First-principles data

TiAs2O6H2 (space group P-3) was studied in r2SCAN+D3(BJ), where its lowest zone-centre optic mode frequency (negative when imaginary) equals 100.8 cm^-1, its orientationally averaged electronic relative permittivity εr,∞ equals 3.965, its n∞ (orientational average) equals 1.991 and its birefringence (ne − no) equals -0.169.
Within HSE12, Sr2CrNbO6 (space group C2/m) (at 6 GPa) (remark: not the ground state) is found to have a theoretical band gap of 3.90 eV. In experiments on Sr2CrNbO6 (Fm-3m) at ambient pressure, the band gap is 2.36 eV (diffuse reflectance).
HfCu3 (space group Pm-3m) was studied in SevenNet-0 (machine-learned potential), where its GH equals 22.82 GPa, its modulus of elasticity (Hill average) equals 63.45 GPa, its single-crystal elastic constant C11 equals 123.1 GPa, its single-crystal elastic constant C12 equals 83.07 GPa, its single-crystal elastic constant C44 equals 24.92 GPa and its isotropic Poisson ratio (VRH) equals 0.390.
Within r2SCAN meta-GGA, Nb4Li3 (space group P6/mmm) is found to have an atomic volume of 16.5 Å³/atom.
MgSc3Ag2 (space group P4/mmm) (on the lattice of MgSc3Pd2) was studied in GGA-PBEsol, where its electronic density of states near the Fermi level (within about 0.2 eV) equals 0.986 states/eV per atom.
ScInN (space group R-3m) was studied in r2SCAN meta-GGA, where its D_calc equals 4.920 g/cm3, its mean nearest-neighbour distance equals 2.465 Å, its lattice constant a equals 3.581 Å, its unit cell dimension c equals 31.70 Å and its mean distance between the nitrogen site and the 4 closest atoms equals 2.096 Å.
LaYGa2In2 (space group P-3m1) was studied in GGA-PBEsol, where its electronic density of states near the Fermi level (within about 0.2 eV) equals 0.497 states/eV per atom, its GH equals 32.72 GPa, its modulus of elasticity (Hill average) equals 82.84 GPa, its single-crystal elastic constant C11 equals 133.3 GPa, its single-crystal elastic constant C12 equals 38.07 GPa and its single-crystal elastic constant C13 equals 55.56 GPa.
HgHfCl6 (space group R-3) was studied in GGA-PBEsol, where its atomic volume equals 25.0 Å³/atom.
Sc2Se (space group P4/nmm) was studied in HSE06 hybrid DFT, where its heat of formation equals -1.20 eV atom⁻¹.
Ga2S2Te (space group Cc) (+1.5% uniaxial strain along [100]) was studied in B1WC, where its theoretical lowest direct band-gap energy E_dir equals 2.679 eV.
HfZr2N3 (space group P-6m2) was studied in PET-MAD-S 1.6 (machine-learned potential), where its atomic volume equals 11.9 Å³/atom.
SnGe5Se5Te (space group P3m1) was studied in GGA-PBEsol, where its theoretical lowest direct band-gap energy E_dir equals 0.301 eV.